Calculated properties

Cu3P (copper(I) phosphide) (P-3m1, #164)
functional: SevenNet-l3i5 (machine-learned potential)
average volume per atom: 13 Å3/atom
measured: volume 13.03 Å³/atom (diffraction)

GeSi2O6 (C222, #21), +1% axial strain along [100] at fixed cross-section
functional: r2SCAN
average nearest-neighbour interatomic distance: 1.626 angstrom
shortest Si–neighbor distance in the first coordination shell: 1.612 angstrom
longest Si–neighbour distance in the first coordination sphere: 1.614 angstrom